Within PBEsol+SOC, Ni2Fe3Y [P6/mmm] is found to have a net magnetic moment μ of 1.20 Bohr magnetons per atom.
PbIn2C [P63/mmc] was studied in BEEF-vdW, where its lowest zone-center optical phonon frequency (negative if imaginary) equals 15.84 cm-1.
Within DFT-PBEsol, CuCaAsF [P4/nmm] (+1% uniaxial strain along [100]) is found to have a volume of 16.0 Å³/atom.
Within DFT (r2SCAN), PtRh2Mg6 [P-3m1] (-1% biaxial strain in the (0001) plane) is found to have a N(E) within ~0.2 eV of E_F of 0.257 states/eV per atom, a strain-induced change in total energy of 2.144 meV per atom and an avg. in-plane stress (+ = tension) of -2.083 GPa.
chalcopyrite silver thioaluminate (+4.5% shear strain between [110] and [001]) was studied in GLLB-SC, where its effective mass of electrons equals 0.25 m_e.
Within DD-r²SCANH, GeO2 [I41/amd] is found to have a theoretical lowest direct bandgap of 6.681 eV. In experiments on GeO2 (rutile, P42/mnm), the band gap is 4.68 eV.
Sn2NaYS4 [P2/m] was studied in DFT (r2SCAN), where its formation energy per atom equals -1.21 eV atom⁻¹.
GaKSe2 [I-42d] (on the lattice of KInSe2) was studied in MS2, where its theoretical band gap equals 1.97 eV.
SrTiO3 (strontium titanium trioxide) [Imma] was studied in hybrid DFT (HSE06), where its theoretical band gap equals 3.35 eV. As measured, SrTiO3 (cubic perovskite, Pm-3m) has a band gap of 3.18 eV.
In2Ti6O [Fm-3m] was studied in vdW-DF-cx (remark: doubtful: it includes the strain energy of another functional's geometry), where its formation energy per atom equals -0.83 eV atom⁻¹.
Pd2TeSeO6 [Cm] (+2% uniaxial strain along [010], other dimensions held) was studied in rVV10, where its mean nearest-neighbour distance equals 1.885 Å, its shortest Se–X distance (X in the first shell) equals 1.740 Å and its distance from selenium to the furthest atom in its first coordination sphere equals 1.881 Å.
Ni2Pt2Co3Fe3 [P4mm] was studied in MACE-MPA-0 (machine-learned potential), where its K_0 equals 205 GPa.
Within DFT (r2SCAN), CoFeY2Ge4 [C2] (+2.25% biaxial strain in the (001) plane) is found to have a N(E) within ~0.4 eV of E_F of 0.674 states/eV per atom, a strain-induced change in total energy of 8.401 meV per atom and an avg. in-plane stress (+ = tension) of 3.480 GPa.
Within MS2, Cd2HgSe3 [Imm2] (remark: doubtful: it includes the strain energy of another functional's geometry) is found to have a formation energy per atom of -0.45 eV atom⁻¹.
Within M06-SX, Al3Pt2 [P63/mmc] is found to have a N(E) within ~0.2 eV of E_F of 0.320 states/eV per atom.
Within rev-vdW-DF2, C4H20B4Cl2N2O6 [P-1] (at 3 GPa) (remark: doubtful) is found to have an effective mass of electrons of 8.42 m_e.
Mn4WTa5 [P4/mmm] was studied in hybrid DFT (HSE06), where its lowest zone-center optical phonon frequency (negative if imaginary) equals 57.51 cm-1.
La5P4Sb [C2/m] (-1% biaxial strain in the (001) plane) was studied in DFT-PBEsol, where its length of lattice vector a equals 14.11 Å, its b equals 4.233 Å, its c-axis lattice parameter equals 10.63 Å, its ρ_calc equals 5.658 g/cc, its mean nearest-neighbour distance equals 2.970 Å and its shortest Sb–X distance (X in the first shell) equals 3.140 Å.
Within B3LYP, Cu3TaS3Te [R3m] (-1% uniaxial strain along [1-100]) is found to have a theoretical lowest direct bandgap of 3.511 eV.
Within RPA@r²SCAN, Hf2N2Se [P63/mmc] is found to have a formation energy per atom of -1.77 eV atom⁻¹.
Pb4CaS5 [I4/m] was studied in SCAN, where its absorption edge at α = 10 μm⁻¹ equals 2.054 eV, its reflectivity R(λ = 589 nm) equals 38.79 %, its refractive index n (λ = 589 nm) equals 4.235, its k (589 nm) equals 0.521, its refractive index n (λ = 193 nm) equals 1.294 and its k (193 nm) equals 1.731.
Within DFT-PBEsol, Bi2S3 (bismuth sulphide) [P21/m] is found to have a polycrystalline shear modulus in the Voigt-Reuss-Hill approximation of 11.69 GPa, an E_VRH of 29.95 GPa, a VRH Poisson's ratio of 0.281, a longitudinal acoustic velocity (polycrystalline average) of 2.514 km s⁻¹ and a shear sound speed (polycrystalline) of 1.387 km s⁻¹. As measured, Bi2S3 (Pnma) has a Young's modulus of 41.5 GPa, a longitudinal speed of sound of 2.864 km/s and a transverse speed of sound of 1.6 km/s.
tetragonal SrHfO3 [I4/mcm] (+1.5% uniaxial strain along [110]) was studied in DFT-PBEsol, where its effective mass of electrons equals 0.62 m_e.
BiLaPb2O6 [C2/m] was studied in DFT (r2SCAN) (remark: doubtful: two programs disagree under PBEsol), where its shear sound speed (polycrystalline) equals 2.155 km s⁻¹ and its Debye temperature from elastic constants equals 281.3 K.
Within DFT-PBEsol, Co2NiCu3Sn2 [Pm] (+1% uniaxial strain along [001]) is found to have a distance from cobalt to the furthest atom in its first coordination sphere of 2.823 Å and an average transverse strain of -0.336 %.
Cs3Cl2Br [P-6m2] (+1.6% uniaxial strain along [0001], other dimensions held) was studied in DFT-PBEsol, where its strain-induced change in total energy equals 0.785 meV per atom and its uniaxial stress σ (positive in tension) equals 0.433 GPa.
Within DFT (r2SCAN), Pt7Mn [Cmmm] (-0.75% biaxial strain in the (001) plane) is found to have a theoretical band gap of 0.00 eV.
In3Se4 [R-3m] (-2.4% uniaxial strain along [1-100]) was studied in rVV10, where its theoretical band gap equals 0.00 eV. Experiment gives In3Se4 (phase not stated) an optical gap of 0.55 eV (approximate, self-doped n-type).
Within PET-OMAD-S (machine-learned potential), VTiCSi [P-3m1] is found to have a formation energy per atom of -0.77 eV atom⁻¹.
WFeNi6 [P4/mmm] was studied in DFT (r2SCAN), where its net magnetic moment μ equals 0.68 Bohr magnetons per atom.
Ir3Co4 [R3m] was studied in DFT-PBEsol, where its volume equals 12.3 Å³/atom.
CdSe [Fm-3m] (-1.5% uniaxial strain along [001]) was studied in OFR2, where its volume equals 22.3 Å³/atom. Measurements on unstrained CdSe (P63mc) find a volume of 28.05 Å³/atom (diffraction).